Cu₂HgSiSe₃S in Cm
functional: DFT-r2SCAN
net magnetization: 0.0 Bohr magnetons per atom

tetragonal zirconium oxysulfide
functional: DFT-r2SCAN
ρ: 5.60 g/cc
formation energy with respect to competing phases: 29 meV/atom
cohesive energy of the solid: 6.58 eV/atom
expt.: ZrOS (phase not stated): density = 4.87 g/cm³

In₅GaSn in Pbcm
functional: DFT-r2SCAN
computed band gap: 0.0 eV

Ca2Pd2Sn in C2/c
functional: DFT-r2SCAN
ρ: 5.99 g/cc
formation energy with respect to competing phases: -8 meV/atom
cohesive energy of the solid: 3.94 eV/atom
total density of states (TDOS) at EF: 0.63 per eV per atom

SrZnOTe in P6₃mc
functional: DFT-r2SCAN
computed Eg (direct): 2.36 eV

Ca₄MgAl₁₀C₁₀ in C2/m, wavelength: 405, thickness: 400, diameter: 20, bias: 0.8, gap: HSE06, bands: semilocal
functional: AMSET (on r2SCAN's bands)
photodiode electron mobility μn: 123.3 cm² V⁻¹ s⁻¹
hole mobility in the photodiode: 49.8 cm² V⁻¹ s⁻¹

magnesium iron hydride in Fm3̄m
functional: DFT-r2SCAN
bulk modulus B: 85 GPa
expt.: bulk modulus = 75.4 GPa (powder, high-pressure synchrotron X-ray diffraction)

AgTe₂ in P3̄m1
functional: rev-vdW-DF2
E_form: 0.0 eV/atom

Ca9Pd in P-31m
functional: DFT-r2SCAN
volume: 40 Å³ per atom

Sn₆Bi₃Sb in R3m
functional: r2SCAN+rVV10
E_form: 0.1 eV/atom

Mg₂HgTe₃ in P3m1, (101̄2) surface
functional: r2SCAN+rVV10
surface energy: 0.5 J/m2

Rb4Hf4Ge3O16 in R3m
functional: r2SCANh
computed Eg (direct): 4.82 eV
ρ: 4.41 g/cc
formation energy with respect to competing phases: 41 meV/atom

FeAl2Si2 in C2/m
functional: DFT-r2SCAN
volume: 14 Å³ per atom

LiSrBi in Pnma
functional: DFT-r2SCAN
net magnetization: 0.0 Bohr magnetons per atom

La3Rh6Sb5 in Pmmn
functional: r2SCAN, with independent particles
imaginary refractive index k of the film at 365 nm: 2.02
real part of the film's complex refractive index at 365 nm: 2.32

Li2PdSi in R-3m, (0001) surface
functional: DFT-r2SCAN
surface energy: 0.5 J/m2

TaNbMo₂C₂N₂ in Pmm2
functional: DFT-r2SCAN
modulus of rigidity (G): 247 GPa
modulus of elasticity: 601 GPa

Ti₄Re₄H in P4/mmm
functional: DFT-r2SCAN
net magnetization: 0.0 Bohr magnetons per atom

ZrNiGe half-Heusler, temperature: 300
functional: DFT-PBEsol
c-axis lattice thermal conductivity at 300 K (BTE, PBEsol): 20.93 W/m·K

rubidium metasilicate in Cmcm
functional: DFT-r2SCAN
net magnetization: 0.0 Bohr magnetons per atom

Li₂VHO₂ in P3̄m1
functional: DFT-r2SCAN
E_form: -1.9 eV/atom

ErZr₃Ru₄ in Im3̄m
functional: DFT-r2SCAN
bulk modulus B: 178 GPa

Y5Ni2Rh3 in R-3m
functional: DFT-r2SCAN
ρ: 7.33 g/cc
formation energy with respect to competing phases: 29 meV/atom
cohesive energy of the solid: 5.26 eV/atom
total density of states (TDOS) at EF: 0.51 per eV per atom

LiGaGe₂P₄ in I4̄2m
functional: DFT-HSE06
computed Eg (direct): 1.32 eV

V₂BeC₂ in P6₃/mmc
functional: DFT-r2SCAN
bulk modulus B: 240 GPa

thallium hexafluorosilicate in P6₃mc
functional: DFT-HSE06
computed band gap: 6.0 eV

Zr₂Se₃ in C2/m
functional: r2SCAN+rVV10
bulk modulus B: 74 GPa

Bi₂SeS₂ in R3̄m
functional: DFT-HSE06
computed Eg (direct): 1.35 eV

Sc₃Os₃Ge₂B in Pnma, (0 0 1) surface
functional: DFT-r2SCAN
workfunction: 3.3 eV

zirconium nitride in P3̄m1
functional: r2SCAN+rVV10
modulus of rigidity (G): 158 GPa
modulus of elasticity: 395 GPa
expt.: ZrN (fcc, Fm-3m): Young's modulus = 510 GPa; ZrN (rock salt, Fm-3m): shear modulus = 153 GPa (average shear modulus)

indium oxybromide in I4/m
functional: r2SCAN+rVV10
net magnetization: 0.0 Bohr magnetons per atom

OsSi2 in Cmce, temperature: 900, bands: hse06, carriers: electrons, doping: 19
functional: AMSET without the carriers' screening of phonons (r2SCAN's bands fitted to HSE06's, with spin-orbit coupling)
μn at 900 K from AMSET: 36 cm² V⁻¹ s⁻¹
AMSET-calculated n-type mobility at 900 K along the axis with the second-highest mobility: 36 cm² V⁻¹ s⁻¹
POP share of the total electron scattering rate at 900 K (pure crystal): 96 %
Fröhlich scattering rate for electrons in the pristine material at 900 K: 90.4 per ps
μe (n = 10¹⁹ cm⁻³, 900 K, AMSET): 34 cm² V⁻¹ s⁻¹
electrical conductivity at an electron concentration of 10¹⁹ cm⁻³ and 900 K (AMSET): 54 S/cm